Computed values

Calculations on RuAl3 in P6_3/mmc with PET-MAD-S 1.6 (machine-learned potential) yield a volume per atom of 15.2 Å³/atom.
Calculations on TaMo7 in Immm with r²SCAN yield a volume per atom of 15.9 Å³/atom.
Calculations on Li3TaSe4 in I-42m with HSE yield a volume per atom of 25.2 Å³/atom.
With DFT-LDA, we obtain for NiCu in P3m1 a volume per atom of 10.5 Å³/atom.
Calculations on Ce2HfN2S2 in I4/mmm with MACE-MPA-0 (machine-learned potential) yield a volume per atom of 18.0 Å³/atom.
Calculations on RbAg2TlSe2 in P-3m1 (P-3m1 order with 62% unlike pairs) with GGA-PBEsol yield a volume per atom of 26.8 Å³/atom.
Calculations on Mn5Pt4Au in P4/mmm with HSE12s (remark: not the ground state) yield a volume per atom of 15.9 Å³/atom.
With SOGGA, we obtain for silicon dioxide in C2/m a volume per atom of 8.2 Å³/atom. Experiment gives SiO2 (P3221) a volume of 12.55 Å³/atom (diffraction).
Calculations on TiSn3SSe7 in P3m1 (+1.5% biaxial strain in the (0001) plane) with rVV10 yield a volume per atom of 25.9 Å³/atom.
With GGA-PBEsol, we obtain for CsIn3 in I-4m2 (under uniaxial strain of -1% in the [001] direction) a volume per atom of 34.1 Å³/atom. In experiments on unstrained CsIn3 (I-4m2), the volume is 34.77 Å³/atom (diffraction).
Calculations on Ru7Ge4 in Imm2 with r²SCAN yield a volume per atom of 14.3 Å³/atom.
With MACE-MPA-0 (machine-learned potential), we obtain for NiCu6 in Fmmm a volume per atom of 11.9 Å³/atom.
Calculations on LaAu4Ag in F-43m with DFT-LDA yield a volume per atom of 19.4 Å³/atom.
With GGA-PBEsol, we obtain for Au4BSi in C2/m a volume per atom of 16.4 Å³/atom.
Calculations on Nb2MoWPt2Al10 in Fmm2 with GGA-PBEsol yield a volume per atom of 15.2 Å³/atom.
With GGA-PBEsol, we obtain for Ga2AlB2P5 in R3m (ordering with R3m symmetry, 29% of pairs unlike) a volume per atom of 16.6 Å³/atom.
With r²SCAN, we obtain for Mo3Ni2AgAl15 in Cm a volume per atom of 15.2 Å³/atom.
With DFT-LDA, we obtain for MnRu2In3 in P4/mmm a volume per atom of 15.8 Å³/atom.
Calculations on TaNb3N4 in P2_1/m (at 6 gigapascals) with GGA-PBEsol (remark: doubtful: the cells may differ in a second way, such as a distortion that only some of them made, so their differences needn't come from the stated change) yield a volume per atom of 10.3 Å³/atom.
Calculations on W5Mn3 in I4/mmm with MACE-MPA-0 (machine-learned potential) yield a volume per atom of 14.2 Å³/atom.
With r²SCAN+rVV10, we obtain for Y4Co4Ga in C2/m a volume per atom of 18.7 Å³/atom.
With rev-vdW-DF2, we obtain for SiSSe in Pm a volume per atom of 23.0 Å³/atom.
Calculations on MgCd2HgS4 in I-42m with r²SCAN yield a volume per atom of 24.8 Å³/atom.
Calculations on BaSr3Zr4O12 in P-42m with rigid-ion Morse (force field) yield a volume per atom of 14.3 Å³/atom.
Calculations on Bi2TeO6 in Cmce with MACE-MPA-0 (machine-learned potential) yield a volume per atom of 14.2 Å³/atom.
With DFT-LDA, we obtain for Sc4AlSeS2 in P2/m a volume per atom of 18.1 Å³/atom.
Calculations on NpIr2 in R-3m with r²SCAN yield a volume per atom of 18.0 Å³/atom. In experiments on NpIr2 (Fd-3m), the volume is 17.46 Å³/atom (diffraction).
Calculations on Sc5Rh4Cu in P4/mmm with GGA-PBEsol yield a volume per atom of 16.3 Å³/atom.
Calculations on CdAsP in C2 with PET-OMat-S (machine-learned potential) yield a volume per atom of 24.8 Å³/atom.
With GGA-PBEsol, we obtain for Ru4IrCoSi2 in P-4m2 a volume per atom of 13.0 Å³/atom.
With PET-OMat-S (machine-learned potential), we obtain for SnPbS2 in Pmmm a volume per atom of 26.0 Å³/atom.
Calculations on trifluorophosphine in Ama2 ((100) in-plane biaxial strain of +1.5%) with r²SCAN+D3(BJ) yield a volume per atom of 16.7 Å³/atom.